cubic BaF<sub>2</sub>
functional: HSE06@PBE
calculated direct gap E<sub>g</sub>,dir: 8.991 eV
expt.: smallest direct gap 11.0 eV (fluorite, single crystal, Γ15-Γ1 interband transition, above exciton peak, reflection spectra)

AlAsO4 (P3121), -1.6% uniaxial strain along [0001]
functional: PBE
calculated direct gap E<sub>g</sub>,dir: 3.882 eV

Pb2ZrSnO6 (Fm-3m), at 5 GPa
functional: PBEsol
calculated direct gap E<sub>g</sub>,dir: 2.461 eV

rhombohedral Li<sub>2</sub>NbVF<sub>6</sub> (R3, no. 146), +3.38% [0001]/[11-20] shear strain
functional: LDA
remark: doubtful
calculated direct gap E<sub>g</sub>,dir: 0.472 eV

rhombohedral Li<sub>2</sub>TaNbO<sub>6</sub> (R3, no. 146), -3% strain along [0001], no Poisson relaxation
functional: PBEsol
calculated direct gap E<sub>g</sub>,dir: 3.656 eV

trigonal ZnGeN<sub>2</sub> (P3m1, no. 156)
functional: HSE06
calculated direct gap E<sub>g</sub>,dir: 0.580 eV
expt.: ZnGeN2 (Pna21): band gap 3.2 eV (powder, diffuse reflectance at room temperature)

tetragonal HfGeO<sub>4</sub> (P-42<sub>1</sub>m, no. 113), in the HfTiO<sub>4</sub> lattice
functional: HSE06+D3(BJ)
calculated direct gap E<sub>g</sub>,dir: 3.981 eV

tetragonal SnSi<sub>4</sub>C<sub>5</sub> (I-4m2, no. 119)
functional: GFN1-xTB (tight binding)
calculated direct gap E<sub>g</sub>,dir: 2.148 eV